Within PET-OMat (a learned potential that was trained on PBE), at its own relaxed structure and not DFT's, CrB-type scandium monosilicide [#63] is found to have a ΔEf of -0.83 eV/atom.
Within r2SCAN+D3, niobium iron antimonide [#216] is found to have a ΔEf of -0.28 eV/atom.
Ag2MoI4O14 [#15] was studied in r2SCAN, where its ΔEf equals -0.63 eV/atom.
Hf2Au [#139] was studied in SCAN, where its ΔEf equals -0.57 eV/atom.
luberoite (Pt5Se4) was studied in AM05, where its ΔEf equals -0.30 eV/atom. Experimentally, Pt5Se4 (P21/c) has a formation enthalpy of -265.4 kJ/mol (298 K).
layered perovskite neodymium dititanate was studied in r2SCANh, where its ΔEf equals -3.64 eV/atom.
Within HSE06, indium(I) iodide [#63] is found to have a ΔEf of -0.53 eV/atom. When it is measured, the formation enthalpy is -116.3 kJ/mol (298 K).
Within revPBE+D3, barium zinc fluoride [#36] is found to have a ΔEf of -3.05 eV/atom.
wurtzite indium nitride was studied in PET-OMat (a learned potential that was trained on PBE), at its own relaxed structure and not DFT's, where its ΔEf equals 0.09 eV/atom. Experiment gives it a formation enthalpy of -4.8 kcal/mol (298 K).
Within vdW-DF-cx, Mn3Al2Si3O12 [Ia-3d] is found to have a ΔEf of -2.52 eV/atom. Measurements on it find a formation enthalpy of -5686.9 kJ/mol (spessartine, 298 K).
Within PET-OMat (a learned potential that was trained on PBE), at its own relaxed structure and not DFT's, cadmium antimonide [#61] is found to have a ΔEf of -0.04 eV/atom. In experiments on it, the formation enthalpy is -15.1 kJ/mol (298 K).
Within HSE06, orthorhombic tantalum(V) nitride is found to have a ΔEf of -1.15 eV/atom. As measured, it has a formation enthalpy of -849.8 kJ/mol (powder, high-temperature oxide melt drop solution calorimetry).
GaBr3 [P21/c] was studied in SCAN, where its ΔEf equals -0.88 eV/atom. Experimentally, GaBr3 (phase not stated) has a formation enthalpy of -1 eV/atom (298 K).
BaH2 [Pnma] was studied in revTPSS, where its ΔEf equals -0.61 eV/atom. When BaH2 (Pnma) is measured, the formation enthalpy is -171.2 kJ/mol, or -0.5915 eV/atom (298 K).
O'3-NaNiO2 [C2/m] was studied in r2SCANh, where its ΔEf equals -1.48 eV/atom.
Within vdW-DF3-opt2, matlockite-type barium fluorochloride [#129] is found to have a ΔEf of -3.52 eV/atom.